{"formula": "CaAs", "sg": "#189", "case": "+1% [0001] uniaxial strain, lateral dimensions fixed", "xc": "mBEEF", "calculated minimum direct band gap [eV]": 1.266}
{"formula": "Mg3CdS4", "sg": "#215", "xc": "HSE06", "calculated minimum direct band gap [eV]": 3.796, "optical transition energy (median) [eV]": 7.859}
{"formula": "C10H12N2", "sg": "#14", "case": "under an applied pressure of 2 GPa", "xc": "r2SCAN+D3(BJ)", "calculated minimum direct band gap [eV]": 4.062}
{"formula": "HgIn2S4", "sg": "#82", "xc": "PBEsol", "calculated minimum direct band gap [eV]": 1.065, "observed": "HgIn2S4 (Fd-3m): smallest direct gap 1.75 eV (optical reflection)"}